How well do first-principles methods describe Ce3Te4 (I-43d)?

Lattice constant a
- calculated, GGA-PBEsol: 9.354 Å
- measured: 9.553 Å (Th3P4 type)
- measured: 9.54 Å (cubic Th3P4 type, 300 K, powder XRD Rietveld)

Formation energy
- calculated, r²SCAN: -1.767 eV/atom
- calculated, GGA-PBEsol: -1.36 eV/atom
- calculated, MACE-MPA-0 (machine-learned potential): -1.418 eV/atom
- calculated, LDA: -1.341 eV/atom
- measured: -1140 kJ/mol, or -1.69 eV/atom (formation enthalpy, calorimetry)